Computed values

DFT (PBE) run on CaSO4 in Pmn21 (remark: doubtful: it includes the strain energy of another functional's geometry) finished: ΔEf = -2.1 eV atom⁻¹ [expt.: CaSO4 (Cmcm): formation enthalpy -1432.7 kJ/mol (298 K)]
DFT (PBEsol) run on CaMgAsBr in Pmm2, using the CaMgAsI cell parameters (remark: doubtful: differences from other cells or methods may come from unequal k-meshes, smearings or other settings) finished: average ε∞ = 5.164, isotropically averaged refractive index n(λ → ∞) = 2.272
DFT (PBEsol) run on wurtzite MgTe in P63mc (remark: doubtful) finished: volume = 33 Å3/atom [expt.: volume 32.42 Å³/atom (diffraction)]
DFT (PBEsol) run on In₂GaAlS₆ in P6̄m2, at a pressure of 2 GPa finished: average electron effective mass = 0.11 m₀